| compound | space group | system | expt. | functional | remark | result |
|---|---|---|---|---|---|---|
| Bi2ZnO4 | P42/mbc | - | - | r2SCANh, of the electrons alone, at long wavelengths | - | double refraction 0.022; optical index n 2.173 |
| GaGeSe | P-3m1 | (01-11) facet | - | r2SCAN+D4 | - | surface energy σ 0.86 J m⁻² |
| PdCu$_{4}$Cd$_{4}$In | R3m | - | - | r²SCAN | - | red-green coordinate a* minus yellow-blue coordinate b* 10 |
| PbBi$_{3}$ | Im-3m | - | - | r2SCAN+rVV10 | - | G 21 GPa; Young's modulus 56 GPa |
| Ni$_{4}$ScIn$_{6}$SnO$_{16}$ | P2/m | - | - | r2SCANh | the magnetic order is undecided | magnetic moment per atom 0.00 μ_B/atom |
| CoNi$_{4}$Zn$_{2}$Si$_{8}$ | I-4m2 | - | - | r²SCAN | - | electrical resistivity due to phonon scattering at room temperature in the direction of highest conductivity, calculated with r²SCAN 10.52 μΩ cm; maximum-to-minimum directional resistivity ratio from the r²SCAN functional 1.50; Ziman resistivity ρ$_{e}$-ph at T = 77 K (r²SCAN) 1.27 μΩ cm; temperature coefficient of the phonon-limited resistivity at room temperature in r2SCAN 0.400 % per K; Drude relaxation time at room temperature (r2SCAN) 12.4 fs; Drude plasma frequency calculated with r2SCAN 5.79 eV |
| chromium(III) phosphide | P-6m2 | - | - | r²SCAN | - | transport spin polarization (negative if minority spins dominate) 0.00 %; minimum plasma frequency over all directions 4.25 eV; maximum plasma frequency over all directions 4.58 eV; product of bulk resistivity and electron mean free path 11.6 10⁻¹⁶ Ω m²; ρ × λ (best axis) 10.9 10⁻¹⁶ Ω m²; highest ρλ among the transport axes 12.0 10⁻¹⁶ Ω m² |
| Ho$_{4}$As$_{3}$ | C2/m | - | - | a learned potential, on a structure that the potential relaxed and DFT didn't | - | volume after relaxation with a machine-learning interatomic potential instead of DFT 25.83 Å³ per atom; E$_{f}$ (MLIP energy and geometry, not DFT-relaxed) -1.386 eV atom⁻¹; ΔE$_{MLIP}$ vs. competing phases (MLIP-relaxed, not DFT-relaxed) 89 meV atom⁻¹ |
| BiSn$_{2}$O$_{6}$ | P4$_{2}$/mnm | - | - | r²SCAN | - | formation energy -1.54 eV atom⁻¹ |
| InVO4 | Cmcm | - | bulk modulus 69 GPa (powder, synchrotron X-ray diffraction in a diamond-anvil cell) | r2SCAN+rVV10 | - | bulk modulus K 88 GPa |
| Sc$_{2}$CuZn | Fm-3m | - | - | r2SCAN+rVV10 | - | formation energy -0.32 eV atom⁻¹ |
| SrLa$_{2}$O$_{4}$ | I-42d | - | - | r²SCAN | - | V/N 15.3 Å³ per atom |
| Cu$_{2}$MgSiSe$_{2}$S$_{2}$ | C2 | - | - | r²SCAN | - | formation energy -0.74 eV atom⁻¹ |
| NaSiP$_{3}$ | P-42$_{1}$m | - | - | HSE | - | magnetic moment per atom 0.00 μ_B/atom |
| Hf$_{2}$B$_{2}$C | P6$_{3}$/mmc | (11-28) facet | - | r²SCAN | - | vacuum work function 3.79 eV |
| K$_{2}$Na$_{6}$PdGa | P4/nmm | - | - | r2SCAN, for the best-conducting or the mean polarisation | - | lowest plasmon energy for the electric field along the most conductive direction or averaged over directions 5.38 eV |
| Na$_{4}$Pd$_{2}$O | I4/mmm | - | - | r²SCAN | - | magnetic moment per atom 0.00 μ_B/atom |
| Ti$_{4}$VB$_{4}$C$_{3}$ | P-3m1 | - | - | r²SCAN | - | magnetic moment per atom 0.00 μ_B/atom |
| Cd$_{3}$BeTe$_{4}$ | I-42m | carriers: electrons | - | PBEsol, with HSE06's band energies | - | acoustic-mode share of the resistance to electron transport, to the nearest 5 percent 0.00 %; m*$_{DOS}$ (electrons, HSE06 bands) 0.13 m_0 |
| RbTiO(NO3)3 | P21/c | - | - | r2SCAN+rVV10 | - | formation energy -1.16 eV atom⁻¹ |
| beta′-molybdic anhydride | P2$_{1}$/c | - | MoO3 (orthorhombic alpha-MoO3, Pnma): smallest direct gap 3.2 eV (nanostructure, diffuse reflectance spectroscopy); MoO3 (orthorhombic layer structure, Pbnm, Pnma): band gap 3.05 eV (298 K) | HSE | - | computed direct gap E$_{g}$^dir 2.83 eV; computed SOC-corrected band gap 2.83 eV |
| ordered Ga$_{0.5}$Al$_{1.5}$O$_{3}$ | P-1 | - | - | HSE | - | magnetic moment per atom 0.00 μ_B/atom |
| SiO2 | Pm | - | - | r²SCAN | - | magnetic moment per atom 0.00 μ_B/atom |
| K$_{3}$PtIn | P-6m2 | - | - | r²SCAN | - | formation energy -0.23 eV atom⁻¹ |
| ZnFeS$_{2}$ | P-4m2 | (111) facet | - | r²SCAN | - | surface energy σ 0.84 J m⁻² |
| Tl$_{5}$SrTiNbSe$_{8}$ | Pc | (110) facet | - | r2SCAN+rVV10 | - | surface energy σ 0.34 J m⁻² |
| LaCoGe | P4/nmm | - | - | r²SCAN | - | magnetic moment per atom 0.00 μ_B/atom |
| MoReS3Cl | P-1 | temperature: 300 | - | r2SCAN+rVV10 | - | isotopically pure average lattice thermal conductivity at room temperature (r2SCAN, BTE) 25.91 W/m·K; four-phonon (4ph) share of scattering among the phonons responsible for heat transport at room temperature from the Peierls–Boltzmann equation in r2SCAN 1.8 %; cutoff MFP giving half of the total lattice thermal conductivity at room temperature by the BTE with the r2SCAN meta-GGA 147.6 nm |
| AlSiCN | Pmn21 | - | - | DD-r2SCANH | - | computed energy band gap 4.63 eV |
| HfTa$_{11}$C$_{6}$ | P31m | - | - | r2SCAN, intrinsic part, bands filled at 300 K | - | spin-Hall conductivity (SHC) at the r²SCAN level -1224 ħ/e S/cm |
| Na7Sr8Mg9 | P-3m1 | - | - | r²SCAN | - | calculated density 2.09 g/cm³; energy above the lowest-energy combination of other phases 24 meV atom⁻¹; E$_{coh}$ 1.59 eV atom⁻¹; electronic density of states at the Fermi level N(E$_{F}$) 0.65 per eV per atom |
| ZnGa$_{2}$GeN$_{4}$ | Pmn2$_{1}$ | - | - | HSE | - | V/N 11.4 Å³ per atom |